Computed values

1. Np2Pt2In (P4/mbm), (100) surface, 3.8 Å film: PBEsol surface energy 1.59 J m⁻²
2. Mg2BN2Br (C2/c), (001) surface, 12.2 Å film: LDA valence band maximum below the vacuum level 6.19 eV
3. RbNaPb2As2 (P3m1): MS1 average electron effective mass 0.30 m_e
4. monoclinic ordered Ta$_{0.875}$Nb$_{0.125}$C (P2/m), boron on the carbon site (BC) (site 4 of 4), substitution level 1/16: HSE12s density of states within about 0.4 eV of the Fermi energy 0.263 states/eV per atom
5. monoclinic InGa$_5$P$_4$As$_2$ (Cm): r²SCAN V/N 22.0 Å³/atom
6. trigonal Sr$_3$Ga$_3$Ge$_2$TaO$_{14}$ (P321), aluminum on the germanium site (AlGe), substitution level 1/4: r²SCAN substitutional energy -0.60 eV
7. hexagonal Ti$_2$Co$_3$Si(10$\bar{1}$0) (P6$_3$/mmc), film thickness 4.1 Å: HISS WF 4.15 eV
8. Ca4Sn3GeN8 (R-3m), neutral N vacancy (next to 3 Ca, 1 Ge and 2 Sn), 32-atom cell: HSE06 computed largest spacing between adjacent energy levels near the Fermi level 0.601 eV, computed ε(lowest unoccupied) − ε(highest occupied) 0.000 eV
9. triclinic Bi$_4$Sb$_2$S$_2$Te$_7$ (P1): MS0 computed largest spacing between adjacent energy levels near the Fermi level 0.301 eV, computed ε(lowest unoccupied) − ε(highest occupied) 0.301 eV
10. tetragonal Pd$_4$NiIn$_5$ (P4/mmm): r²SCAN V/N 17.0 Å³/atom
11. tetragonal ScRuCoP$_2$ (I$\bar{4}$m2): MACE-MPA-0 (machine-learned potential) wavenumber of the lowest-lying optical phonon at the Brillouin zone centre (negative if imaginary) 106.0 cm^-1
12. PuCo2 (Fd-3m): PBEsol (remark: doubtful) unit-cell parameter a 6.922 Å; vs experimental value: a = 7.095 Å (MgCu2 type)
13. Ir3Cu4Al3 (P2/m), (100) surface, 5.6 Å film: vdW-DF-C09 WF 4.48 eV
14. orthorhombic InGa$_4$As$_4$Sb (Imm2): mTASK computed energy band gap 0.73 eV
15. ScIrBi (F-43m), neutral Ar interstitial, 24-atom cell, from the pure elements: MACE-MPA-0 (machine-learned potential) formation energy 0.19 eV
16. TiCu2Al (Fm-3m), Ta substituting for Cu, 1 in 16: vdW-DF3-opt1 density of states within about 0.4 eV of the Fermi energy 0.508 states/eV per atom
17. monoclinic AuCu$_7$Sn$_8$ (P2/m), arsenic on the tin site (AsSn) (site 3 of 3), substitution level 1/16: PBEsol+D3(BJ) density of states within about 0.4 eV of the Fermi energy 0.340 states/eV per atom
18. tetragonal Ni$_{12}$Sn$_3$Sb (P4/mmm): r²SCAN unit-cell parameter a 3.688 Å, lattice constant c 14.75 Å
19. hexagonal LiO (P63/mmc), Zr substituting for Li (site 2 of 2), 1 in 16: MVS computed largest spacing between adjacent energy levels near the Fermi level 2.940 eV, computed ε(lowest unoccupied) − ε(highest occupied) 0.000 eV; vs experimental value: undoped LiO (P63/mmc): optical gap 3.0 eV (powder, 295 K, UV/Vis diffuse reflectance)
20. orthorhombic Zr$_3$InN (Cmcm): PBEsol density of states within about 0.4 eV of the Fermi energy 0.598 states/eV per atom
21. Ga3Al4N7 (Cm), Si substituting for Ga (site 3 of 3), 1 in 6: HSE06 computed largest spacing between adjacent energy levels near the Fermi level 4.130 eV, computed ε(lowest unoccupied) − ε(highest occupied) 0.000 eV
22. tetragonal RuRh$_4$Al$_5$(110) (P4/mmm), film thickness 4.2 Å: PBEsol density of states within about 0.2 eV of the Fermi energy 0.719 states/eV per atom
23. tetragonal Rh$_4$CuZnGa$_2$ (P4/mmm): r²SCAN unit-cell parameter a 4.212 Å, lattice constant c 5.952 Å
24. Mn$_2$Ge, (10$\bar{1}$0) surface slab, thickness ≈ 14 Å, Ni substituted for the outermost Mn: HSE06 (remark: doubtful) WF 4.74 eV